Simulation summary

Crystal  Space group  System  Theory  Remark  Result  measured
1T-HfSe2  P-3m1  -  LDA  -  E_f -1.33 eV/atom  -
orthorhombic silica  Pna2_1  -  PBE  -  calculated min. direct gap 7.125 eV  SiO2 (P42/mnm): optical gap 8.75 eV (single crystal, 290 K, optical absorption threshold)
InSi2TaO8  I-4m2  neutral Si vacancy (site 2 of 2), 36-atom cell  BLYP  -  total spin magnetic moment of the cell 4 μ_B; maximum site-projected spin moment 0.769 μ_B  -
monoclinic Bi3SbSeTe5  Cm  isolated sheet, 1-layer  optB88-vdW  doubtful  ionization potential 5.31 eV  -
orthorhombic HfZrN  Pmn2_1  neutral V_{Hf}, 24-atom supercell  PBE  -  electronic density of states near the Fermi level (within about 0.4 eV) 0.576 states/eV per atom  -
trigonal ordered In0.5Ga0.5Se  P-3m1  isolated sheet, 1-layer  rev-vdW-DF2  doubtful  ionization potential 6.23 eV  -
rhombohedral CdHgSTe  R3m  (11-20) face, 6.5-Å-thick slab  PET-OMat-S+D3(BJ) (machine-learned potential)  -  surface energy γ 0.33 J/m²  -
monoclinic LiAg2  P2/m  -  MACE-MPA-0 (machine-learned potential)  -  lowest Γ-point phonon frequency excluding acoustic modes (imaginary reported as negative) 39.63 1/cm  -